First-principles data

Co4Ni3 [I4/mmm] / r2SCAN / ΔHf -0.01 eV atom⁻¹
scheelite lutetium vanadate, +1% uniaxial strain along [110] / PBEsol / median ħω of optical transitions 6.566 eV / E(ε) − E(0) 0.500 meV per atom / longitudinal stress in uniaxial tension (+) or compression (−) 1.551 GPa
AlY [Cmcm] / MACE-MPA-0 (machine-learned potential) / ΔHf -0.43 eV atom⁻¹
Se8TaTi2V [P-1], on the lattice of TaVSn2Se8 / r²SCAN+rVV10 / electronic DOS in a window of about ±0.4 eV centered on the Fermi energy 0.353 states/eV per atom / electron spin polarization in an energy window around EF 48.74 % / largest local magnetic moment (spin contribution) 1.879 μB
C3H6N8 [P-1], -1% biaxial strain in the (001) plane / r²SCAN+D4 / volume per atom 8.2 Å3/atom [measured: unstrained C3H6N8 (P-1): volume 8.57 Å³/atom (150 K, diffraction)]
AlNbNi4 [F-43m] / LDA / ΔHf -0.34 eV atom⁻¹
Ca2CuP2Pd [P-6m2], +1% biaxial strain in the (0001) plane / r2SCAN / lattice parameter a 4.075 Å / cell parameter along the c axis 8.134 Å / crystal density 4.430 g cm⁻³ / avg. NN distance rNN 2.602 Å / d_min(P–first shell) 2.353 Å / maximum first-shell bond length around phosphorus 2.353 Å
Ag4Au3Bi3Cu2 [P3m1], on the lattice of Au3Ag4Cu2Sn3 / HSE06 / calculated bandgap energy 0.00 eV
ZrSnSe2S2 [P-4] / vdW-DF-C09 (remark: doubtful: it relaxed to a cell whose proportions differ from the given one's by over 8%) / volume per atom 27.5 Å3/atom
Al3As2Sb [P-3m1], P3m1 order with 17% unlike pairs / TPSS (remark: doubtful: it includes the strain energy of another functional's geometry) / ΔHf -0.14 eV atom⁻¹
FeRu2V5 [I4/mmm], +2% uniaxial strain along [001] / LDA / calculated bandgap energy 0.00 eV
Ga3NiSr [I4mm] / PET-OMat-S (machine-learned potential) / Voigt–Reuss–Hill shear modulus 27.32 GPa / modulus of elasticity (Hill average) 71.38 GPa / elastic stiffness coefficient c11 100.3 GPa / elastic stiffness coefficient c12 27.71 GPa / elastic stiffness coefficient c13 51.40 GPa / elastic stiffness coefficient c33 93.71 GPa
La2Cu2O5 [Pbam], -2.4% biaxial strain in the (001) plane / PBEsol / volume per atom 11.6 Å3/atom [measured: unstrained La2Cu2O5 (Pbam): volume 12.53 Å³/atom (diffraction)]
La4PdO7 [C2/m] / r2SCAN / hole conductivity effective mass (directional harmonic mean) 1.925 m0
ordered Rh5Si0.5Ge2.5 [Pm] / MS-PBEl / electronic DOS in a window of about ±0.4 eV centered on the Fermi energy 0.502 states/eV per atom
ordered Ca3Mo0.5W1.5O9 [R3] / r2SCAN / volume per atom 14.1 Å3/atom
CuN2Sb [I-42d] / PBEsol / elastic stiffness coefficient c44 56.55 GPa / isotropic Poisson ratio (VRH) 0.368 / longitudinal wave velocity of the polycrystalline aggregate 5.441 km s⁻¹ / polycrystalline shear wave velocity 2.487 km s⁻¹ / Debye temperature from elastic constants 353.3 K
tetragonal CHN [I4mm], at 1 GPa / MACE-MPA-0+D3(BJ) (machine-learned potential) (remark: doubtful: it relaxed to a cell whose proportions differ from the given one's by over 8%) / volume per atom 10.2 Å3/atom
ordered LaTa0.5Nb0.5O4 [C2], -0.8% biaxial strain in the (100) plane / PBEsol (remark: doubtful) / electron effective mass 1.34 m0
C4NNa4P3 [Pmm2] / PBEsol / ΔE relative to the Fmm2 configuration -18.11 meV per atom
InPd2Pt5 [I4/mmm] / r²SCAN+SOC / electronic DOS in a window of about ±0.2 eV centered on the Fermi energy 1.042 states/eV per atom
MgSSe2Zn2 [Cmc21] / HSE06 / calculated lowest direct bandgap 3.211 eV
O6SeY2 [I-42m] / HSE06 (remark: doubtful: two programs disagree under PBEsol) / hole conductivity effective mass (directional harmonic mean) 1.732 m0
Se3SiYb4 [Cmmm] / PBEsol / volume per atom 23.5 Å3/atom